(010)-oriented CoAlGeO$_5$ surface (Cc), non-spin-polarized
functional: DFT (r2SCAN)
γ$_{surf}$: 2.24 J/m2

(20$\bar{2}$3)-oriented Li$_2$PtSi$_3$ surface (P6$_3$/mmc)
functional: DFT (r2SCAN)
γ$_{surf}$: 1.11 J/m2

(211)-oriented BaBe$_2$As$_2$ surface (I4/mcm)
functional: r2SCAN+rVV10
γ$_{surf}$: 0.71 J/m2

Ti$_2$Cu$_2$GeSi (P4/nmm)
functional: DFT (r2SCAN)
density: 6.36 g/cc
energy relative to competing phases: 5 meV atom⁻¹
cohesive energy per atom: 4.81 eV/atom
electronic density of states at the Fermi level N(E$_F$): 0.32 per eV per atom

LiCd$_2$Zn$_2$AlS$_6$ (P1), P on the S site (PS)
functional: the study of a defect (r2SCAN+rVV10, against HSE06's band edges, with one trapped carrier's self-interaction removed)
defect formation energy at mid-gap under the most favorable growth conditions: 0.88 eV

LiGdSe2 (R-3m)
functional: r2SCAN+rVV10
total magnetic moment per atom: 0.00 μ_B/atom

alpha-Bi$_2$Ti$_4$O$_{11}$
functional: r2SCAN+rVV10
E$_{form}$: -2.81 eV/atom

Ga23Sn6IrO48 (Cm)
functional: r2SCANh
theoretical E$_g$ (with SOC): 1.55 eV
density: 6.07 g/cc
energy relative to competing phases: 16 meV atom⁻¹

Cr$_3$BO$_6$ (Pnma)
functional: DFT (r2SCAN)
remark: the magnetic order is undecided
total magnetic moment per atom: 0.00 μ_B/atom

(CS2)(S12) (R-3m), (10-14) surface
functional: r2SCAN+rVV10
γ$_{surf}$: 0.13 J/m2

Zn$_5$Ga$_{16}$Ge$_3$As$_{24}$ (P2)
functional: DFT (r2SCAN)
density: 5.29 g/cc
energy relative to competing phases: 20 meV atom⁻¹
cohesive energy per atom: 3.13 eV/atom
electronic density of states at the Fermi level N(E$_F$): 0.17 per eV per atom

CdIn$_2$SnAs$_4$ (I$\bar{4}$2m)
functional: hybrid DFT (HSE06)
theoretical lowest direct bandgap: 0.34 eV
theoretical E$_g$ (with SOC): 0.24 eV

(100)-oriented WOTe$_7$Cl$_5$ surface (Pcca)
functional: r2SCAN+rVV10
γ$_{surf}$: 0.30 J/m2

BaNb$_2$O$_6$ (P$\bar{3}$1m)
functional: DFT (r2SCAN)
G: 35 GPa
elastic modulus: 94 GPa

Li$_4$Ca$_4$Sb$_3$As (Pm)
functional: r2SCAN+rVV10
E$_{form}$: -1.13 eV/atom

HgIr$_2$S$_4$ (Fd$\bar{3}$m)
functional: r2SCAN+rVV10
total magnetic moment per atom: 0.00 μ_B/atom

L10 MnGa (P4/mmm)
functional: DFT (r2SCAN)
bulk elastic modulus: 101 GPa

Ba$_2$Mg$_2$Zn$_2$B$_3$As$_4$N$_3$ (P$\bar{1}$)
functional: DFT (r2SCAN)
bulk elastic modulus: 52 GPa

SrRh$_6$SbAs$_3$ (P$\bar{6}$m2)
functional: DFT-LDA
density: 10.00 g/cc
electronic density of states at the Fermi level N(E$_F$): 0.53 per eV per atom

Tl$_2$BaCa$_6$Sn$_2$As$_2$Se$_7$ (P$\bar{3}$m1)
functional: r2SCAN+rVV10
total magnetic moment per atom: 0.00 μ_B/atom

TbIrSi (Pnma)
functional: DFT (PBEsol)
E$_{form}$: -1.08 eV/atom

Cs3NaW2S8 (P-3m1), (0001) surface, against: water
functional: HSE06, as a correction to r2SCAN+rVV10
IP (HSE06): 6.05 eV
HSE06 electron affinity: 3.15 eV

ZrTa$_2$O$_7$ (C2/c)
functional: derived from the study of a defect (r2SCAN, against HSE06's band edges), and from the study of self-trapping (r2SCAN, with the carrier's self-interaction removed)
hole-to-proton replacement energy: -1.97 eV

InCl (F-43m)
functional: r2SCAN+rVV10
volume per atom: 42.9 Å³ per atom
measured: InCl (P213): volume = 29.56 Å³/atom (diffraction)

Be$_{12}$GeSi$_8$B$_3$C$_9$N$_3$ (P6$_3$cm)
functional: hybrid DFT (HSE06)
theoretical lowest direct bandgap: 2.59 eV

B19 TiAu
functional: DFT (r2SCAN)
total magnetic moment per atom: 0.00 μ_B/atom

Nb$_4$C$_3$Bi$_2$ (P$\bar{3}$m1)
functional: DFT (r2SCAN)
E$_{form}$: -0.45 eV/atom

BaGd$_4$Si$_3$O$_{13}$ (P6$_3$)
functional: r2SCAN+U ΔSCF, scaled to measurement
Ce³⁺ 4f→5d_1 excitation energy: 3.82 eV

(100)-oriented HoNi4In surface (F-43m)
functional: RPBE
remark: on (100), next to Ho and Ni
DFT-RPBE energy of side-by-side NH$_3$ dissociation products: -0.92 eV

Ba$_2$SrH$_4$(CN$_2$) (P4/mbm)
functional: DFT (r2SCAN)
volume per atom: 17.8 Å³ per atom

anti-K2NiF4-type Ca$_4$P$_2$O
functional: r2SCAN+rVV10
bulk elastic modulus: 68 GPa

Zr$_8$Ga$_3$Ge$_{11}$BiTe (Amm2)
functional: DFT (r2SCAN)
energy relative to competing phases: 28 meV atom⁻¹
electronic density of states at the Fermi level N(E$_F$): 0.26 per eV per atom